First-principles data

PBE+D3(BJ) gives W3MoTe8 [Pm] (at 1 GPa) a lattice constant a of 6.267 Å, a lattice constant b of 3.478 Å, a lattice constant c of 13.27 Å, a density of 9.577 g/cm³, a mean distance to the nearest neighbour of 2.736 Å and a shortest distance from Te to its first shell of neighbours of 2.699 Å.
GFN1-xTB (tight binding) gives GeSi$_{2}$ [I$\bar{4}$m2, No. 119] (ε_[001] = +1%, uniaxial) an electron effective mass of 0.33 electron masses.
LAK gives Ga2AlP2As [P3m1] a hole mass (harmonic mean over directions) of 0.245 m_e.
DFT (PBE) gives ordered W$_{0.5}$Mo$_{0.5}$N [P$\bar{3}$m1, No. 164] a volume of 10.1 Å³ per atom.
DFT (PBEsol) predicts that AgNaS [Cmcm, No. 63] has a density of 4.369 g/cm³, a mean distance to the nearest neighbour of 2.540 Å, a lattice constant a of 5.643 Å, a lattice constant b of 7.417 Å, a lattice constant c of 5.919 Å and a mean distance from the Na site to its 3 nearest neighbours of 2.922 Å.
GW (G₀W₀@LDA) predicts that ordered Mo$_{0.5}$W$_{0.5}$S$_{2}$ [P$\bar{6}$m2, No. 187] ((0001)-plane biaxial strain: +1%, cell clamped out of plane) has a calculated band gap of 1.19 eV. In the lab, unstrained Mo0.5W0.5S2 (alloy, P63/mmc) shows a band gap of 1.4 eV (photoluminescence at ambient conditions).
PBE+D3 predicts that InAlO3 [R32] has a volume of 10.8 Å³ per atom.
DFT (PBE) gives Fe$_{7}$Sn$_{4}$ [P$\bar{6}$m2, No. 187] a volume of 15.6 Å³ per atom.
r2SCAN meta-GGA predicts that GeSi$_{2}$O$_{6}$ [C222, No. 21] (ε_[001] = -1%, uniaxial) (remark: doubtful) has a hole mass (harmonic mean over directions) of 2.776 m_e.
DFT (PBE) gives Cs$_{2}$CdSnBr$_{5}$Cl [Amm2, No. 38] (remark: doubtful: it includes the strain energy of another functional's geometry) a formation energy of -1.35 eV per atom.
SCAN predicts that GeTiO$_{4}$ [Cmmm, No. 65] has a formation energy of -2.62 eV per atom.
DFT (PBEsol) predicts that a 2D sheet of silver(II) fluoride has a density of states within about 0.4 eV of the Fermi level of 0.648 states/eV per atom.
DFT (PBEsol) predicts that Zr2MoN3 [P-3m1] has a lattice constant a of 3.180 Å, a lattice constant c of 7.571 Å, a density of 8.026 g/cm³, a mean distance to the nearest neighbour of 2.215 Å, a shortest distance from Zr to its first shell of neighbours of 2.226 Å and a longest distance from Zr to its first shell of neighbours of 2.270 Å.
r2SCAN meta-GGA gives zinc-blende SiGe [F-43m] a volume of 21.5 Å³ per atom.
DFT (PBE) gives a 2D sheet of TiSTe (uniaxial strain of +1% parallel to the shortest primitive vector) (remark: doubtful) a work function of 5.01 eV.
DFT (PBEsol) gives Mn3Sn [P63/mmc] (no spin) a lattice constant a of 5.385 Å, a lattice constant c of 4.104 Å, a density of 9.138 g/cm³ and a mean distance to the nearest neighbour of 2.456 Å.
CHGNet 0.3.0 (machine-learned potential) gives Heusler Ni$_{2}$MnGe (remark: without LO-TO splitting) a highest zone-center phonon of 96 cm⁻¹.
DFT-LDA gives Nb$_{4}$WSi [P4/mcc, No. 124] a calculated band gap of 0.00 eV.
r²SCAN+D3(BJ) gives Sc$_{2}$H$_{3}$Br$_{3}$ [R32, No. 155] a mean electronic relative permittivity of 5.861, a long-wavelength refractive index (mean over directions) of 2.421 and a birefringence (extraordinary less ordinary index) of -0.035.
DFT (PBEsol) gives InGa2AlO6 [R3] (R3 order with 23% unlike pairs) (remark: doubtful: it includes the strain energy of another functional's geometry) an energy relative to the R3 order with 54% unlike pairs of 5.333 meV/atom.
MACE-MPA-0 (machine-learned potential) gives a 2D sheet of B$_{2}$PN (both in-plane lattice constants changed by +1.5%) (remark: doubtful: it relaxed to a cell whose proportions differ from the given one's by over 8%) an energy relative to the unstrained cell of 8.300 meV/atom and a mean in-plane stress, positive in tension of 2.489 N/m.
AM05 predicts that 15R-silicon carbide ((0001)-plane biaxial strain: +1%, cell clamped out of plane) has a hole mass (harmonic mean over directions) of 0.612 m_e. As measured, unstrained SiC (alpha, wurtzite, P63mc) has a hole mass of 1 m_e (300 K).
optB88-vdW predicts that AlAg [Pm$\bar{3}$m, No. 221] has a volume of 17.0 Å³ per atom. In experiments on AlAg (R-3m), the volume is 17.18 Å³/atom (diffraction).
DFT (PBE) gives tetragonal diplatinum silicide (ε_[001] = +1%, uniaxial) a density of states within about 0.2 eV of the Fermi level of 0.249 states/eV per atom, a mean Fermi velocity of 10.70 10⁵ m/s, an energy relative to the unstrained cell of 0.830 meV/atom and a uniaxial stress, positive in tension of 1.711 GPa.
PBE+D3(BJ) predicts that ordered Cd$_{0.5}$Hg$_{0.5}$S [P$\bar{4}$m2, No. 115] has a volume of 25.7 Å³ per atom.
BLYP gives ordered Sc$_{0.8}$In$_{0.2}$N [R$\bar{3}$m, No. 166] a formation energy of -1.68 eV per atom.
HSE03 predicts that Ge3CO8 [C2] has a calculated band gap of 5.15 eV.
r2SCAN meta-GGA predicts that Mg$_{2}$ZrSnO$_{6}$ [Fm$\bar{3}$m, No. 225] has a formation energy of -2.25 eV per atom.
r²SCAN+rVV10 gives HfSiC2 [P63mc] a hole mass (harmonic mean over directions) of 1.304 m_e.
DFT (PBE) predicts that norsethite BaMgC$_{2}$O$_{6}$ [R$\bar{3}$m, No. 166] (initially R$\bar{3}$m) has a calculated smallest direct gap of 4.155 eV.
GW (G₀W₀@LDA) gives Sr$_{3}$SiSe [P3m1, No. 156] (external pressure of 4 GPa) a calculated smallest direct gap of 1.080 eV.
DFT-LDA gives Sc$_{2}$Ge$_{2}$Se$_{5}$ [P$\bar{3}$m1, No. 164] a calculated band gap of 0.62 eV.